DFT results

Zr₂Ti₂N₃ (C2/m), (001) facet, 15.3 Å thick film | r2SCAN+SOC | electronic density of states near the Fermi level (within about 0.2 eV) 0.541 states/eV per atom
rhombohedral LaAlO₃ (R3̄c) | PBEsol0 | calculated widest band gap in the vicinity of the Fermi level 5.985 eV | calculated occupied-unoccupied gap 5.985 eV; vs expt.: band gap = 5.6 eV (single crystal, optical measurement)
InAl₂Ga₃Se₅S (Cm) | r2SCAN+D3(BJ) | cell volume per atom 24.9 Å³ per atom
BiGaSnTe (R3m), two-dimensional structure, layer count 1 | r2SCAN (remark: doubtful) | IP 4.22 eV
V₄MoRh₅ (P4/mmm) | PET-OMat-S (machine-learned potential) | elastic stiffness constant C44 134.1 GPa | Poisson's ratio (Hill) 0.303
Ca₂PbBr₆ (P3̄1m) | PBEsol | harmonic mean of the directional hole effective masses 0.664 m_e | Hill-averaged shear modulus G_H 9.56 GPa | modulus of elasticity (Hill average) 25.63 GPa | elastic stiffness constant C11 39.89 GPa | elastic stiffness constant C12 22.38 GPa
CsK₂Br₃ (Immm), (010) facet, 6.9 Å thick film | HSE06 | electron affinity χ 1.20 eV
cubic CaF₂, Pd_Ca, 1 of 8 replaced | r2SCAN | calculated widest band gap in the vicinity of the Fermi level 3.442 eV | calculated occupied-unoccupied gap 2.027 eV; vs expt.: undoped CaF2 (Fm-3m): band gap = 11.8 eV
CuAlTe₂ (I4̄2d), Fe_Cu, 1 of 8 replaced | HSE06 | calculated widest band gap in the vicinity of the Fermi level 1.777 eV | calculated occupied-unoccupied gap 1.777 eV | cell spin magnetic moment 3 μB | largest on-site spin moment 2.812 μB; vs expt.: undoped CuAlTe2 (chalcopyrite, I-42d): band gap = 2.06 eV (300 K)
Ti₂TaRu₄Al (R3m), v_Ta⁰, 32-atom cell, μ_i = μ_i(pure element) | vdW-DF-cx (remark: doubtful: it includes the strain energy of another functional's geometry) | defect formation energy 4.73 eV
In₃Al₄AsSb₆ (R3m) | PBEsol0 | calculated widest band gap in the vicinity of the Fermi level 0.938 eV | calculated occupied-unoccupied gap 0.938 eV
ScMo₅ (Cmmm), (010) facet, 9.6 Å thick film | r2SCAN | calculated energy band gap 0.00 eV
cubic Laves phase HfCo₂, Pt_Co, 1 of 16 replaced | PBEsol | electronic density of states near the Fermi level (within about 0.4 eV) 1.275 states/eV per atom
Ti4Ni4GeSi3 (Pm) | WC (remark: doubtful: the average over energy may be far from the value at the Fermi level itself, and can even change the other way) | electronic density of states near the Fermi level (within about 0.4 eV) 0.534 states/eV per atom
FeNi₅ (P4/mmm), (110) facet, 10.4 Å thick film | PBEsol | mean nearest-neighbour distance 2.422 Å | film thickness (nucleus to nucleus) 8.766 Å | minimum atomic pair distance r_min 2.400 Å
NiCu₃ (P6̄m2), (112̄0) facet, 3.7 Å thick film | HSE06 (remark: doubtful: the cells may be in different spin or electronic states, so their differences needn't come from the stated change) | magnetization M 0.20 μB/atom